First-principles data

BGa2Sb3 [Imm2] | DFT-HSE06 | computed band gap 0.58 eV
Ti-W compound TiW [Imma], in the TiV lattice | DFT-HSE06 | computed band gap 0.00 eV
ScAlO3 (scandium aluminum oxide) [Pmc21] | DFT-HSE06 | computed band gap 5.44 eV
antiperovskite Mn4N, +0.5% axial strain in the [001] direction | PBEsol+DMFT | computed band gap 0.00 eV
Ba-La-Pt-Sn compound BaLa2Pt3Sn3 [R32] | rev-vdW-DF2 | computed band gap 0.00 eV
ScGa2AlN4 [Pmm2], +3% uniaxial strain along [100] | HSE12s | computed band gap 3.78 eV
Cu2GaScS4 (copper gallium scandium sulfide) [I-42m], in the Cu2GaAlS4 lattice | DFT (LDA) | computed band gap 1.08 eV
AsGa3N2 [P3m1], (10-10) in-plane biaxial strain of -1% | DFT-PBEsol | computed band gap 0.00 eV
ZrPtGe (zirconium platinum germanide) [F-43m], P = 4.5 GPa | LDA (VWN)+SOC | computed band gap 1.07 eV
CSnZr2 [R-3m], in the Ti2CSn lattice | DFT-HSE06 | computed band gap 0.00 eV
chalcopyrite InLiTe2 | DFT-HSE06 | computed band gap 2.26 eV; vs measured: band gap = 1.5 eV (tetragonal, direct)
ordered Cd0.25Zn0.75Se [Pmm2] | MS0 | computed band gap 1.46 eV; vs measured: Cd0.25Zn0.75Se (alloy, F-43m): band gap = 2.46 eV (film, 15 K, photoluminescence)
Gd3GaO (gadolinium gallium oxide) [Pm-3m], -3.6% [001] uniaxial strain, lateral dimensions fixed | HSE12s (remark: not the ground state) | computed band gap 0.00 eV
HfTi2S6 (hafnium titanium sulfide) [C2/m] | rVV10 | computed band gap 0.21 eV
chalcopyrite As2CdSn [I-42d] | DFT-HSE06 | computed band gap 0.28 eV; vs measured: band gap = 0.26 eV
AlAsBa2O6 [Fm-3m] | DFT-HSE06 | computed band gap 2.42 eV
AsTeCl [P63mc], on the lattice of AsSeCl | LC-ωPBE | computed band gap 5.08 eV
ordered Mg0.5Hg0.5Se [C2/m] | DFT-PBEsol (remark: doubtful) | computed band gap 0.79 eV
As2Ga2In5P5 [R3m], (0001) in-plane biaxial strain of +1.5% | RS-DDH | computed band gap 0.64 eV
BeGaAlSe4 (beryllium gallium aluminum selenide) [I-4] | mBJ | computed band gap 2.76 eV
AlGaTe3 [Cc], -2% biaxial strain in the (100) plane | LAK | computed band gap 0.97 eV
Zn2InGa3O8 (zinc indium gallium oxide) [R-3m] | DFT-HSE06 | computed band gap 3.80 eV
AsO8SbV2 [P2] | B3PW91 | computed band gap 3.77 eV
BaLaAgS3 (barium lanthanum silver sulfide) [Cmcm], -3% axial strain in the [001] direction | DD-RSH-CAM | computed band gap 3.20 eV
Eu2O2S [P-3m1] | DFT-HSE06 (remark: doubtful) | computed band gap 1.79 eV
SrSi2-type BaSi2, (111) in-plane biaxial strain of +2% | SG4 | computed band gap 0.00 eV; vs measured: unstrained BaSi2 (phase not stated): band gap = 1.3 eV (approximate value)
Ge2Si2Ti3V [Pmmm] | DFT-HSE06 | computed band gap 0.00 eV
Se2Si [I-42d] | DSH | computed band gap 3.65 eV; vs measured: Se2Si (phase not stated): band gap = 2.4 eV
Ca-La-Ir-Zn compound CaLaIrZn [Amm2] | DFT-HSE06 | computed band gap 0.00 eV
Fe-Pd compound FePd [I41/amd], (001) in-plane biaxial strain of -0.5% | DFT-HSE06 | computed band gap 0.00 eV
La2Pd2Si (lanthanum palladium silicide) [Immm] | DFT-HSE06 | computed band gap 0.00 eV
Cu2S3TeV [Cm], (001) in-plane biaxial strain of +1.5% | mBEEF | computed band gap 0.00 eV